Calculated properties

[LDA] cubic BaF2, [110] axis strained by +3%, remaining dimensions unchanged: electron effective mass = 0.48 m₀
[r²SCAN] rock-salt CuBr: volume per atom = 19.1 Å3/atom; vs expt.: CuBr (F-43m): volume = 23.09 Å³/atom (diffraction)
[revPBE] NbWC (space group P4/nmm): volume per atom = 13.3 Å3/atom
[PBEsol] hexagonal LiI: volume per atom = 31.8 Å3/atom; vs expt.: LiI (Fm-3m): volume = 27.00 Å³/atom (diffraction)
[HSE06@PBE] Cs2NaYBr6 (space group Fm-3m), on the lattice of Cs2NaYCl6: computed band gap = 5.49 eV
[PBEsol] tetragonal KMgBi (space group P4/nmm): lowest zone-centre optic mode frequency (negative when imaginary) = 54.07 1/cm, isotropic average of the lattice thermal conductivity tensor at 300 K = 2.385 W m-1 K-1, phonon thermal conductivity perpendicular to the c-axis at 300 K = 3.136 W m-1 K-1, κ_L,c(300 K) = 0.882 W m-1 K-1, average lattice thermal conductivity of the isotopically pure crystal at 300 K = 2.415 W m-1 K-1; vs expt.: thermal conductivity = 3.4 W/(m K) (single crystal, in the basal plane, 300 K, steady-state heater and sink), thermal conductivity = 0.929 W/(m K) (single crystal, along c, 300 K, steady-state heater and sink)
[PBEsol] cubic Mg2SiS4 (space group Fd-3m): computed lowest direct band-gap energy E_dir = 1.191 eV
[BLYP] trigonal BaAlGeH (space group P3m1), +1% (0001) biaxial strain (remark: doubtful): electron effective mass = 0.33 m₀
[PBE0@PBE] zinc-blende BP (space group F-43m), uniaxial [001] strain of +1.6%: computed band gap = 2.45 eV; vs expt.: unstrained BP (F-43m): band gap = 2.0 eV (300 K)
[vdW-DF-cx] periclase (MgO), -1.5% biaxial (001) strain at constant perpendicular cell length: strain energy = 4.968 meV/atom, average in-plane stress (tensile positive) = -6.026 GPa
[LDA] trigonal La3CdHg2 (space group P-3m1) (remark: doubtful: it includes the strain energy of another functional's geometry): mixing enthalpy with respect to Pm-3m LaCd and Pm-3m LaHg = -0.508 meV/atom
[SevenNet-l3i5 (machine-learned potential)] WGeTi (space group I4mm): elastic constant C44 = 81.26 GPa, Poisson's ratio (Hill) = 0.342, aggregate compressional wave velocity V_P = 5.226 km s⁻¹, polycrystalline shear wave velocity = 2.559 km s⁻¹, elastic-constant Debye temperature T_D = 342.1 K
[r²SCAN+D3(BJ)] K3P (space group Fm-3m) (remark: doubtful): hole effective mass (harmonic mean over directions) = 1.305 m₀
[PBE] zinc-blende GaP, +1.6% (001) biaxial strain: electron effective mass = 0.09 m₀; vs expt.: GaP (F-43m): electron mass = 0.25 m_e (n-type, cyclotron mass, B along [100], pulsed-field cyclotron resonance)
[rev-vdW-DF2] cubic Li2S, +3% (110) biaxial strain: lowest zone-centre optic mode frequency (negative when imaginary) = 279.6 1/cm
[PBEsol] tetragonal NbRuPtCu (space group P4mm): formation energy from the elements = -0.29 eV per atom
[GFN1-xTB (tight binding)] zinc-blende SiGe (space group F-43m): electron effective mass = 0.30 m₀
[PBEsol] tetragonal NaMgAs (space group P4/nmm), -2% (001) biaxial strain: hole effective mass (harmonic mean over directions) = 0.493 m₀, strain energy = 4.993 meV/atom, average in-plane stress (tensile positive) = -1.651 GPa
[HSE06@PBE] RuSe2 (space group Pa-3), at 4.5 GPa: computed band gap = 0.95 eV; vs expt.: RuSe2 (pyrite, Pa-3) at ambient pressure: optical gap = 1.0 eV (polycrystal)
[r²SCAN] galena (PbS) (space group Fm-3m), +3% biaxial (001) strain at constant perpendicular cell length: average distance from each atom to its closest neighbor = 2.987 Å, d_min(S–first shell) = 2.987 Å, longest S–neighbour distance in the first coordination sphere = 3.077 Å
[PBEsol] tetragonal TiNbC2 (space group P4/mmm): elastic-constant Debye temperature T_D = 873.6 K
[vdW-DF-cx] pyrite-type CuS2: electronic DOS in a window of about ±0.4 eV centered on the Fermi energy = 0.488 states/eV per atom
[PBEsol] cubic Mg2Si (space group Fm-3m), uniaxial [111] strain of +2.4%: volume per atom = 21.4 Å3/atom; vs expt.: unstrained Mg2Si (Fm-3m): volume = 21.34 Å³/atom (diffraction)
[PET-OMat-S (machine-learned potential)] RbYS2 (space group R-3m), -1% biaxial strain in the (0001) plane: strain energy = 1.630 meV/atom, average in-plane stress (tensile positive) = -0.956 GPa
[PBEsol] B2AlN3 (space group Imm2): volume per atom = 7.2 Å3/atom
[PET-MAD-S 1.6 (machine-learned potential)] D022 NbPd3 (space group I4/mmm): formation energy from the elements = -0.44 eV per atom
[PBEsol] trigonal ordered In0.5Ga0.5P (space group P3m1), uniaxial [0001] strain of +2.4%: Voigt–Reuss–Hill shear modulus = 39.44 GPa, Young's modulus E in the Hill approximation = 99.17 GPa, elastic constant C11 = 125.3 GPa, elastic constant C12 = 45.35 GPa, elastic constant C13 = 30.50 GPa
[PET-OMAD-S (machine-learned potential)] CdSO4 (space group I-4): Voigt–Reuss–Hill shear modulus = 6.73 GPa, Young's modulus E in the Hill approximation = 17.81 GPa, elastic constant C11 = 35.40 GPa, elastic constant C12 = 8.80 GPa, elastic constant C13 = 13.89 GPa, elastic constant C33 = 16.39 GPa
[MEAM (force field)] Cu3Au-type PtCu3, [001] axis strained by +2.4%, remaining dimensions unchanged (remark: without LO-TO splitting): maximum zone-center phonon frequency (no LO-TO splitting) = 190 1/cm
[vdW-DF-cx] cubic LiTlGe (space group F-43m) (remark: without LO-TO splitting): maximum zone-center phonon frequency (no LO-TO splitting) = 239 1/cm
[r²SCAN] trigonal W2Mo (space group P-3m1): volume per atom = 15.8 Å3/atom
[PBE] InAlP2 (space group P3m1), -1.5% biaxial strain in the (0001) plane: volume per atom = 23.0 Å3/atom